| compound | space group | case | theory | result | measured |
|---|---|---|---|---|---|
| Ca1 F6 Ge1 | P3̄1c, No. 163 | - | r2SCAN | density 3.40 g/cm³; energy above competing phases -35 meV/atom; cohesive energy 4.70 eV/atom | - |
| Li1 Rb1 Se1 | P4/nmm, No. 129 | - | PBE | theoretical least direct gap 2.34 eV | - |
| NbCo3Rh4 | P4/mmm | - | r2SCAN | largest atomic moment 2.32 μB; magnetisation 0.87 T; size of the spin polarisation at Fermi level 47 %; lead of parallel spins over the best other order 15.1 meV per magnetic atom | - |
| manganese fluorotitanate | R3̄, No. 148 | - | PBE | net magnetic moment 0.00 μB/atom | - |
| Au3 K1 P2 Rb2 | R3̄m, No. 166 | - | G₀W₀@r²SCAN | least direct gap by G0W0 from r2SCAN 2.14 eV; excess of the least direct gap over the band gap by G0W0 from r2SCAN 0.06 eV | - |
| Ir3Ga2S2 | R-3m | - | r2SCAN | density 11.47 g/cm³; energy above competing phases 142 meV/atom; cohesive energy 5.05 eV/atom; states at Fermi level 0.50 per eV per atom | - |
| Au2 Br5 Cl2 Rb1 | C2/c, No. 15 | NSP calculation | r²SCAN+rVV10 | volume 30.0 Å³/atom | - |
| V2FeBeAs2 | P-4m2 | - | r²SCAN+rVV10 | largest atomic moment 1.80 μB; magnetisation 0.14 T; size of the spin polarisation at Fermi level 10 %; lead of parallel spins over the best other order -94 meV per magnetic atom | - |
| Ba4 O11 Sr2 Ta2 | I4/m, No. 87 | - | HSE06 | formation energy -2.94 eV/atom | - |
| CsFeSnS3 | Fmm2 | - | r²SCAN+rVV10 | volume 27.4 Å³/atom | - |
| disodium peroxide | Immm, No. 71 | - | r2SCAN | shear modulus 28 GPa; Young's modulus 71 GPa | - |
| Co1 F4 Rb1 | Cm, No. 8 | - | r²SCAN+U | formation energy -2.46 eV/atom | - |
| B2SO6 | P6/mcc | - | PBE0 | theoretical band gap 9.45 eV | - |
| Fe1 P1 Th1 | I4₁md, No. 109 | - | r2SCAN | formation energy -0.88 eV/atom | - |
| Br6 Cr3 F1 Te1 | P3m1, No. 156 | transition: Curie | r²SCAN+rVV10 fit to orders | Curie-Weiss temperature by the fit to orders 273 K | - |
| Cu1 Sr1 | P6₃/mmc, No. 194 | - | r2SCAN | net magnetic moment 0.00 μB/atom | - |
| full-Heusler Pd₂MnSn | - | - | r²SCAN+rVV10 | net magnetic moment 1.09 μB/atom | saturation moment per atom 1.058 μB (saturation magnetisation) |
| Ba3 Li5 N1 | P6₃/mcm, No. 193 | - | r2SCAN | volume 33.1 Å³/atom | - |
| Ir1 P1 Sb1 | P2₁3, No. 198 | - | r2SCAN | formation energy -0.42 eV/atom | - |
| K1 Li1 S2 Zn1 | I4̄m2, No. 119 | - | HSE06 | theoretical band gap 3.74 eV | - |
| Li3 Nb4 O8 | P2/m, No. 10 | - | r2SCAN | formation energy -2.60 eV/atom | - |
| alpha-divanadium pentoxide | Pmmn, No. 59 | - | PBEsol | volume 12.7 Å³/atom | volume 12.91 Å³/atom (diffraction) |
| BaVO3 | P63/mmc | - | r2SCAN | volume 13.0 Å³/atom | - |
| pyrargyrite Ag3SbS3 | R3c | gap: HSE06, wavelength: 589, thickness: 500 | r²SCAN+rVV10 with independent particles and HSE06's gap | electronic permittivity by independent particles 8.21 | - |